DFT results

DFT (PBE) predicts that LiK₃Br₄ (Pm-3m, no. 221) has a calculated bandgap energy of 3.95 eV.
DFT (PBEsol) predicts that NbTaN (P3m1, no. 156) has a c13 of 201.5 GPa, a c33 of 447.5 GPa, a c44 of 121.1 GPa, an intraband plasma frequency ω_p (isotropic average) of 5.969 eV, an intraband plasma frequency ω_p (E ∥ ab) of 5.758 eV and a c-axis Drude plasma frequency of 6.370 eV.
r2SCAN+D3(BJ) gives Ti₃CN₂ (P-3m1, no. 164) a heat of formation of -1.73 eV per atom.
r2SCAN meta-GGA gives B2 CuY an electronic density of states near the Fermi level (within about 0.2 eV) of 0.559 states/eV per atom, a mean magnitude of the group velocity on the Fermi surface of 6.173 10⁵ m/s, an intraband plasma frequency ω_p (isotropic average) of 5.339 eV and a (ρλ)_avg over directions of 11.31 10⁻¹⁶ Ω m².
When unstrained BAs (zincblende, F-43m) is measured, the band gap is 1.82 eV. DFT (PBE) predicts that boron arsenide (F-43m, no. 216) (on the lattice of BP) has a calculated bandgap energy of 1.05 eV.
WC predicts that AlGa₂BN₄ (P-42m, no. 111) (+2.25% biaxial strain in the (001) plane) has a calculated bandgap energy of 2.78 eV.
As measured, unstrained BeO (wurtzite, P63mc) has a band gap of 10.6 eV. HSE06@PBE predicts that α-beryllium oxide (-1.5% biaxial strain in the (0001) plane) has a calculated direct band gap of 9.756 eV.
DFT-LDA predicts that silicon carbide (P-6m2, no. 187) has a lowest q = 0 optical phonon frequency ν_opt (minus sign if imaginary) of 70.70 1/cm.